| Compound | Symmetry | Case | observed | Functional | Remark | Result |
|---|---|---|---|---|---|---|
| tetragonal Cl₄Cs₂Sr | I4/mmm, #139 | - | - | PBEsol+D3(BJ) | - | electron effective mass 0.42 m_0 |
| rhombohedral Ge₂InSbSe₅ | R3m, #160 | - | - | rVV10 | - | density 5.403 g/cm3; average nearest-neighbor distance 2.756 Å; a-axis lattice constant 4.043 Å; c 50.60 Å; mean In-site bond distance (CN = 6) 2.866 Å |
| monoclinic As₄Ge₂K₃Rb | Cm, #8 | - | - | HSE06 | - | atomic volume 32.0 Å^3/atom |
| Zr2CS MAX phase | P63/mmc | +1.5% biaxial strain in the (10-10) plane | - | r²SCAN | - | D(E) averaged from about 0.2 eV below to about 0.2 eV above E_F 0.210 states/eV per atom; energy relative to the unstrained structure 7.737 meV/atom; mean in-plane stress σ_∥ (positive = tensile) 5.215 GPa |
| trigonal Ag₂Br₆Hf | P3̄1m, #162 | - | - | rVV10 | - | B_0 20 GPa |
| tetragonal AuCdCs₂I | P4/nmm, #129 | 6 GPa | - | PET-OMat-S (machine-learned potential) | - | lowest zone-center optical phonon frequency (negative if imaginary) 14.21 cm-1 |
| hexagonal AlTi₂ | P6₃/mmc, #194 | - | - | PET-MAD-S 1.6 (machine-learned potential) | - | lowest zone-center optical phonon frequency (negative if imaginary) 142.4 cm-1 |
| orthorhombic CuMoRh₂ | Pmmm, #47 | - | - | LDA | - | D(E) averaged from about 0.2 eV below to about 0.2 eV above E_F 0.635 states/eV per atom; average v_F 5.122 10⁵ m/s |
| monoclinic Br₂CaCl₄SbTl | C2, #5 | - | - | LDA | doubtful: it includes the strain energy of another functional's geometry | mixing enthalpy with respect to P312 CaTlSbCl₆ and P312 CaTlSbBr₆ -0.740 meV/atom |
| LuHg | Pm-3m | on the lattice of LiHg | - | LDA | - | D(E) averaged from about 0.2 eV below to about 0.2 eV above E_F 0.925 states/eV per atom; average v_F 4.420 10⁵ m/s |
| orthorhombic Hg₄MgSeTe₄ | Imm2, #44 | - | - | HISS | - | calculated E_gap 0.65 eV |
| monoclinic MgS₆V₂ | C2/m, #12 | - | - | PBEsol | - | electron effective mass 1.12 m_0 |
| B2 CaTe | - | - | CaTe (Fm-3m): optical gap 4.1 eV | evGW@r2SCAN | - | calculated E_gap 1.26 eV |
| trigonal Li₄SSe₃ | P3m1, #156 | - | - | HLE16 | - | hole effective mass m_h* harmonically averaged over directions 1.170 m_0 |
| orthorhombic Cs₂Ni₄SSe₃ | Amm2, #38 | - | - | GAM | - | enthalpy of formation -0.32 eV per atom |
| monoclinic AgAuIn₂Zr₈ | C2/m, #12 | +1% (001) biaxial strain | - | optB88-vdW | - | D(E) averaged from about 0.4 eV below to about 0.4 eV above E_F 0.981 states/eV per atom |
| monoclinic CsI₂ | C2/m, #12 | - | - | r²SCAN | without LO-TO splitting | maximum zone-center phonon frequency (no LO-TO splitting) 155 cm-1 |
| cubic Ba₄OTe₃ | Pm3̄m, #221 | - | - | PBEsol | - | B_0 35 GPa |
| trigonal NaRhS₂ | P3̄m1, #164 | - | - | PET-MAD-S 1.6 (machine-learned potential) | - | atomic volume 17.7 Å^3/atom |
| zinc-blende MgSe | F-43m | -0.8% biaxial strain in the (001) plane | unstrained MgSe (zinc blende, F-43m): band gap 4.05 eV (300 K) | HSE06 | - | calculated minimum direct band gap 3.652 eV |
| tetragonal AlMgNS | P4/mmm, #123 | - | - | r²SCAN | - | density 3.191 g/cm3; average nearest-neighbor distance 2.317 Å; a-axis lattice constant 3.277 Å; c 4.718 Å; mean Al-site bond distance (CN = 6) 2.331 Å |
| orthorhombic Ag₂S₃Si | Cmc2₁, #36 | - | - | HSE06 | - | electron effective mass 0.24 m_0 |
| monoclinic Cd₂S₃TeZn₂ | Cm, #8 | - | - | HSE06 | - | calculated E_gap 1.27 eV |
| cubic IrSb₂ | Fm3̄m, #225 | - | - | r²SCAN | - | room-temperature resistivity 18.2 μΩ-cm |